First-principles data

When Li10Ag2O7 (I-4m2) is calculated with r2SCAN, the calculated minimum direct band gap is 0.12 eV.

When trigonal lithium yttrium zinc oxide (LiYZnO3) (P3m1) is calculated with HSE06, the calculated minimum direct band gap is 3.96 eV, the D_calc is 4.51 g/cm³ and the decomposition energy (negative if stable) is 77 meV/atom.

We ran r2SCAN on rhombohedral nickel oxide (Ni2O3) (R-3) and found that its calculated minimum direct band gap is 0.92 eV.

When Li2Ga2Te3 (C2/m) is calculated with HSE06, the calculated minimum direct band gap is 1.88 eV.

When orthorhombic potassium calcium manganese oxide (KCaMnO4) (Fdd2) is calculated with r²SCAN+U, the calculated minimum direct band gap is 2.07 eV.

When orthorhombic HfI2Br (Amm2) is calculated with PBE0, the calculated minimum direct band gap is 1.72 eV and the D_calc is 4.77 g/cm³.

We ran r2SCAN on rhombohedral magnesium aluminum niobium oxide (Mg2AlNbO6) (R3) and found that its calculated minimum direct band gap is 4.31 eV.

We ran PBE0 on cubic radium lanthanum osmium oxide (Ra2LaOsO6) (Fm-3m) and found that its calculated minimum direct band gap is 2.94 eV and its D_calc is 9.02 g/cm³.

When antifluorite Li2Te (Fm-3m) is calculated with HSE06, the calculated minimum direct band gap is 4.04 eV.

When rhombohedral thallium cadmium fluoride (Tl4CdF6) (R-3) is calculated with HSEsol, the calculated minimum direct band gap is 4.58 eV, the D_calc is 7.48 g/cm³ and the decomposition energy (negative if stable) is 26 meV/atom.

When monoclinic ReCsBr2Cl2 (C2/c) is calculated with HSE06, the calculated minimum direct band gap is 3.12 eV.

When orthorhombic barium manganese oxide (Ba2MnO3) (C2221) is calculated with r²SCANh, the calculated minimum direct band gap is 3.09 eV and the D_calc is 5.97 g/cm³.

We ran r2SCAN on tetragonal lithium titanium chloride (Li3TiCl6) (P4/nmm) and found that its calculated minimum direct band gap is 0.96 eV.

We ran HSE06 on rhombohedral sodium chromium selenide (NaCrSe2) (R-3m) and found that its calculated minimum direct band gap is 2.07 eV.

We ran HSE06 on orthorhombic thallium thorium fluoride (Tl2ThF6) (Pccm) and found that its calculated minimum direct band gap is 4.83 eV.

We ran r2SCAN on tetragonal sodium lithium copper telluride (Na2LiCuTe2) (P-4m2) and found that its calculated minimum direct band gap is 1.65 eV.

We ran HSE06 on monoclinic cesium gold sulfide (CsAuS3) (P21/c) and found that its calculated minimum direct band gap is 2.61 eV.

We ran HSE06 on tetragonal potassium cadmium tin telluride (K2CdSnTe4) (I-42m) and found that its calculated minimum direct band gap is 1.63 eV.

We ran r2SCAN on LaThPS3 (P21/m) and found that its calculated minimum direct band gap is 0.29 eV.

We ran r2SCAN on cubic calcium chromium oxide (CaCr3O4) (Pm-3n) and found that its calculated minimum direct band gap is 1.13 eV.

When Na2ThN2 (P-3m1) is calculated with HSE06, the calculated minimum direct band gap is 3.17 eV.

When orthorhombic GeN2H2 (Fdd2) is calculated with r2SCAN, the calculated minimum direct band gap is 4.01 eV.

We ran HSE06 on w-BN (P63mc) and found that its calculated minimum direct band gap is 9.96 eV. In the lab, BN (hexagonal (h-BN), P63/mmc) shows a smallest direct gap of 6.45 eV (film, doped, 300 K, photocurrent excitation spectroscopy).

We ran HSE06 on KYO2 (R-3m) and found that its calculated minimum direct band gap is 5.81 eV.